First-principles data

D022 NbPd₃ [I4/mmm, No. 139]
functional: PBEsol+SOC
electronic DOS in a window of about ±0.2 eV centered on the Fermi energy: 0.465 states/eV per atom
mean magnitude of the group velocity on the Fermi surface: 4.571 10⁵ m/s

4H-Ge, input structure in space group P63/mmc
functional: PBEsol
C44: 39.10 GPa
total energy per atom referenced to the hexagonal diamond (lonsdaleite) phase: -7.49 meV atom⁻¹
νH: 0.219
Vickers hardness HV from an empirical formula: 6.870 GPa
longitudinal sound speed in the polycrystalline material: 4.885 km/s
polycrystalline transverse sound velocity: 2.931 km/s
measured: Ge (Fd-3m): Poisson's ratio = 0.28, longitudinal speed of sound = 5400 m/s, transverse speed of sound = 3.18 km/s (298 K, quasi-isotropic); Ge (diamond, Fd-3m): Knoop hardness = 800 kgf/mm² (298 K)

AuCuSn₂ [P3̄m1, No. 164]
functional: PBEsol
bulk modulus: 93 GPa

NaN3 [R-3m]
functional: rSCAN
remark: doubtful: it includes the strain energy of another functional's geometry
ΔEf: -0.13 eV per atom
measured: formation enthalpy = 21.25 kJ/mol (298 K)

cooperite (PtS), ε_biax = -1.5% in the (001) plane
functional: r²SCAN
volume per atom: 18.3 Å³/atom
measured: unstrained PtS (P42/mmc): volume = 18.36 Å³/atom (diffraction)

MoTa₂C₃ [P3̄m1, No. 164]
functional: PBE
calculated band gap: 0.00 eV

GaAlP₂ [P4̄m2, No. 115], ε_biax = +2.4% in the (110) plane
functional: PBE
directionally averaged hole effective mass (harmonic mean): 0.264 m_0

rhombohedral Sb [R-3m], -1.5% biaxial strain in the (10-10) plane
functional: PET-MAD-S 1.6 (machine-learned potential)
strain-induced change in total energy: 2.401 meV atom⁻¹
⟨σ∥⟩ (tension positive): -0.840 GPa